DFT results

1. Ba3CaSn2Sb4 [C2]: DFT-HSE06 theoretical band gap 0.0 eV
2. (1 1 0) Fe4Ir surface [I4/m], slab thickness = 13.7 Å: DFT-HSE06 theoretical band gap 0.0 eV
3. PbFCl-type TbOCl: DFT-r2SCAN theoretical band gap 1.1 eV
4. (1 1 0) Pd3NiCu2 surface [P4/mmm], slab thickness = 6.2 Å: HISS theoretical band gap 0.0 eV
5. Ga3AlN2As2 [Cm]: r2SCAN+SOC theoretical band gap 0.0 eV
6. Pt3Ag7 [Pmm2]: DFT-HSE06 theoretical band gap 0.0 eV
7. (11-20) BaCaAg2Zn2 surface [P-3m1], slab thickness = 4.7 Å: HSEsol+SOC theoretical band gap 0.0 eV
8. (1 0 0) CaAl2Se4 surface [I422], slab thickness = 7.4 Å: evGW0@r2SCAN theoretical band gap 5.4 eV
9. (0 0 1) scheelite-type KRuO4 surface, slab thickness = 12.6 Å: DFT-PBEsol theoretical band gap 0.0 eV
10. Hg2SeTe [I-42d]: rSCAN theoretical band gap 0.0 eV
11. CdAl4Sb2As2Se [Pm]: B1WC theoretical band gap 1.5 eV
12. ZrTi2C3 [I4/mmm]: HISS theoretical band gap 0.0 eV
13. (11-20) WMoGe2 surface [P-6m2], slab thickness = 6.3 Å: r2SCAN+SOC theoretical band gap 0.0 eV
14. Bi2S2Se [R-3m]: r2SCAN+D4 theoretical band gap 1.1 eV
15. Ti6CoNi2Pd3 [Cmmm]: r2SCAN+rVV10 theoretical band gap 0.0 eV
16. Sc2Ni6B [Fm-3m]: DFT-HSE06 theoretical band gap 0.0 eV
17. AsP [P2_1/m], two-dimensional crystal, number of layers: 4: HSE06+D3(BJ) theoretical band gap 0.9 eV; vs measured: bulk P0.5As0.5 (alloy, Cmce): band gap = 0.26 eV (absorption edge from polarised infrared reflection)
18. (1 0 1) Gd2CoAl4Ge2 surface [I4/mmm], slab thickness = 8.0 Å: DFT-HSE06 theoretical band gap 0.0 eV
19. Mg2Zn3Se2Te3 [R3m], (11-20) surface, 4.3 Å film: DFT-HSE06 theoretical band gap 3.0 eV
20. (0 1 0) PbCd3S4 surface [Cm], slab thickness = 4.2 Å: DFT-HSE06 theoretical band gap 3.3 eV
21. (0 1 0) ZnWO4 surface [P2_1/c], slab thickness = 11.7 Å: r2SCAN+SOC (remark: doubtful: the cells may differ in a second way, such as a distortion that only some of them made, so their differences needn't come from the stated change) theoretical band gap 2.6 eV
22. Ba2MgAsSb, thin film exposing the (100) face, ca. 10 Å thick, in the ordered crystal's own setting, outermost Ba sites occupied by Sr: DFT-HSE06 theoretical band gap 1.3 eV
23. Na8Mo2N4SO3 [P1]: DFT-r2SCAN theoretical band gap 2.7 eV
24. Y4C2Te, thin film exposing the (11-20) face, ca. 7 Å thick, in the ordered crystal's own setting, outermost Te sites occupied by Se: DFT-r2SCAN theoretical band gap 0.0 eV
25. SbS2 [C2/m], two-dimensional crystal, 1-layer-thick film: HSE06+D3 theoretical band gap 2.1 eV
26. (1 0 0) HgZn2S3 surface [Imm2], slab thickness = 7.8 Å: N12-SX theoretical band gap 2.8 eV
27. (11-20) MnFePdNi surface [P3m1], slab thickness = 7.7 Å: DFT-HSE06 theoretical band gap 0.0 eV
28. HoCuAs2 [P4/nmm]: PBEsol+U+SOC theoretical band gap 0.0 eV
29. PtPd8 [I4/mmm], (001) surface, 7.8 Å film: DFT-r2SCAN theoretical band gap 0.0 eV
30. Sr2AlTe4 [P21/m]: DFT-HSE06 theoretical band gap 0.0 eV
31. CaInN [P4/nmm]: DFT-HSE06 theoretical band gap 0.0 eV
32. Mg4Zn3CdS8 [P1]: DFT-HSE06 theoretical band gap 3.6 eV